When ordered Cd₀.₅Hg₀.₅S [R3m, no. 160] (at 6 GPa) is calculated with PET-OMat-S (machine-learned potential), the volume per atom is 24 Å³/atom. We ran rVV10 on SrPbCu₂O₂Se₂ [P3m1, no. 156] and found that its volume per atom is 20 Å³/atom. When In5AlP4Sb2 [P3m1] is calculated with PET-OMat-S (machine-learned potential), the volume per atom is 28 Å³/atom. When CdY₃N (cadmium yttrium nitride) [Pmmm, no. 47] is calculated with DFT-HSE06, the volume per atom is 23 Å³/atom. When Rh3Zn5 [Cmmm] is calculated with DFT-r2SCAN, the volume per atom is 13 Å³/atom. We ran CHGNet 0.3.0 (machine-learned potential) on Cs₂LiMoF₆ (cesium lithium molybdenum fluoride) [Fm3̄m, no. 225] and found that its volume per atom is 17 Å³/atom. When CsRbK₂I₄ (cesium rubidium potassium iodide) [P2/m, no. 10] (at 4 GPa) is calculated with DFT (LDA), the volume per atom is 37 Å³/atom. When ordered PbS₀.₅Se₀.₅ [R3̄m, no. 166] is calculated with optB88-vdW, the volume per atom is 29 Å³/atom. We ran PBEsol+D3 on ordered Mg₀.₅Zn₀.₅O [P4/mmm, no. 123] (at 15 GPa) and found that its volume per atom is 9 Å³/atom. We ran PET-OMAD-S (machine-learned potential) on intermetallic Rh₂Ru [Immm, no. 71] and found that its volume per atom is 13 Å³/atom. We ran PET-OMat-S (machine-learned potential) on Cu2CdSnS2Te2 [Fmm2] (at 2 GPa) and found that its volume per atom is 25 Å³/atom. We ran MACE-MPA-0 (machine-learned potential) on Bi₃O₄Br [P4/mmm, no. 123] and found that its volume per atom is 19 Å³/atom. When Bi3O4Br (Pnna) is measured, the volume is 19.23 Å³/atom (diffraction). When SnHfSiGeO₇ [P1, no. 1] is calculated with DFT-HSE06, the volume per atom is 13 Å³/atom. We ran DFT-r2SCAN on Cu₂ZrTe₃ (copper zirconium telluride) [C2/m, no. 12] (at 2 GPa) and found that its volume per atom is 24 Å³/atom. When intermetallic Mg₂Sc₂Ag₃ [R3̄m, no. 166] is calculated with DFT-r2SCAN, the volume per atom is 21 Å³/atom. When intermetallic ScRhCu₄ [F4̄3m, no. 216] is calculated with DFT-HSE06, the volume per atom is 14 Å³/atom. When ordered Mg₀.₅Zn₀.₅Se [P3m1, no. 156] (at 3 GPa) is calculated with PET-MAD-S 1.6 (machine-learned potential), the volume per atom is 23 Å³/atom. When LiReCl6 [C2/m] is calculated with BEEF-vdW, the volume per atom is 26 Å³/atom. When Cu2CaCl4 [P-42m] is calculated with DFT-PBEsol, the volume per atom is 24 Å³/atom. When Cs₃Ga₃SbAs₂H₃ [R3, no. 146] is calculated with PET-MAD-S 1.6 (machine-learned potential), the volume per atom is 26 Å³/atom. We ran optB88-vdW on L12 Pt3Ag [Pm-3m] (+2% uniaxial strain along [110]) and found that its volume per atom is 16 Å³/atom. As measured, unstrained Pt3Ag (Pm-3m) has a volume of 14.83 Å³/atom (diffraction). We ran DFT-PBEsol on germanium dioxide (GeO₂) [Pna2₁, no. 33] (-0.5% uniaxial strain along [100]) and found that its volume per atom is 16 Å³/atom. Experimentally, unstrained GeO2 (P42/mnm) has a volume of 9.26 Å³/atom (diffraction). We ran AM05 on NaLi₂BiI₆ (sodium lithium bismuth iodide) [R3, no. 146] and found that its volume per atom is 36 Å³/atom. When Ni2PdSn [P63/mmc] is calculated with DFT-PBEsol, the volume per atom is 14 Å³/atom.